At the Stillinger-Weber (force field) level, HgZnS2 in P63mc shows a cell volume per atom of 22 A^3/atom.

At the PBE level, NaAg₂ in Fd-3m, cubic (biaxial ε∥ = +1%, (001) plane) shows a cell volume per atom of 22 A^3/atom. Experiment gives unstrained NaAg2 (Fd-3m) a volume of 20.72 Å³/atom (diffraction).

According to r2SCAN, RuS2 in P42/mnm has a ρ of 5.274 g/cm3, an average nearest-neighbour interatomic distance of 2.321 Å, a lattice constant a of 5.341 Å, a lattice parameter c of 3.646 Å and an average distance from the S site to its 3 nearest neighbors of 2.329 Å. When RuS2 (laurite, pyrite type, Pa-3) is measured, the density is 6 g/cm³.

At the HSE06@PBE level, YTlTe2 in R-3m shows a calculated direct band gap of 1.887 eV.

At the LDA+U level, MgGeO₂ in R-3m, rhombohedral shows an effective mass of electrons of 0.51 m₀.

At the PBEsol level, ScAlN₂ in P3m1, trigonal (biaxial ε∥ = -3%, (0001) plane) shows a cell volume per atom of 12 A^3/atom.

At the revTPSS level, NiAs-type MgSe shows a formation energy of -1.4 eV atom⁻¹. In the lab, MgSe (NaCl type (B1), Fm-3m) shows a formation enthalpy of -272 kJ/mol (298 K).

According to r2SCAN, NbTa in Pm-3m, cubic has a cell volume per atom of 18 A^3/atom.

According to PBEsol, cubic diamond (C) (pressure: 4 GPa) (remark: without LO-TO splitting) has a highest optical phonon frequency at Γ of 1321 1/cm. Experiment gives C (diamond, Fd-3m) at ambient pressure a highest zone-centre phonon of 1332 cm⁻¹ (single crystal, T2g, Raman).

At the r2SCAN level, Pb₂SnSe₃ in I4/mmm, tetragonal shows a lattice constant a of 4.335 Å, a lattice parameter c of 18.39 Å, a ρ of 7.402 g/cm3 and an average nearest-neighbour interatomic distance of 3.034 Å.

At the PBEsol level, B2 RuAl in Pm-3m (-1.6% uniaxial strain along [110]) shows a cell volume per atom of 13 A^3/atom. In the lab, unstrained RuAl (Pm-3m) shows a volume of 13.39 Å³/atom (diffraction).

According to MACE-MPA-0 (machine-learned potential), CoCuAl₃ in P3m1, trigonal has a formation energy of -0.4 eV atom⁻¹.